| compound | symmetry | case | functional | V/N [A^3/atom] | measured |
|---|---|---|---|---|---|
| La₂O₃ (lanthanum sesquioxide) | Pnma, orthorhombic | - | PET-MAD-S 1.6 (machine-learned potential) | 16 | La2O3 (Ia-3): volume = 18.62 Å³/atom (diffraction) |
| Zr₄C₂NO | P1̄, triclinic | - | r2SCAN | 13 | - |
| C₆H₁₂N₃OP | R3m, rhombohedral | - | HSE06+D3 | 8 | volume = 7.89 Å³/atom (diffraction) |
| CaCo₂Pb₂ | I4/mmm, tetragonal | - | r2SCAN | 21 | - |
| Cd₆Zn₄Se₂TeS₇ | Pm, monoclinic | - | Stillinger-Weber (force field) | 24 | - |
| tolbachite (CuCl2) | C2/m | - | LDA | 19 | volume = 21.92 Å³/atom (diffraction) |
| Li₂ZnBr₂I₂ | P1, triclinic | +1% uniaxial strain along [010] | PBEsol | 30 | - |
| Rb2Sn2O3 | R-3m | - | PBEsol | 23 | volume = 23.07 Å³/atom (diffraction) |
| Mg₂RuCu | P4/mmm, tetragonal | +1% biaxial strain in the (110) plane | PET-OMat-S (machine-learned potential) | 15 | - |
| Zr₂HfS₂Se₄ | P3m1, trigonal | - | rev-vdW-DF2 | 24 | - |
| LiO2 | Pnnm | - | PBEsol | 8 | volume = 9.61 Å³/atom (diffraction) |
| MnAu3Al | P21/m | - | r2SCAN | 16 | - |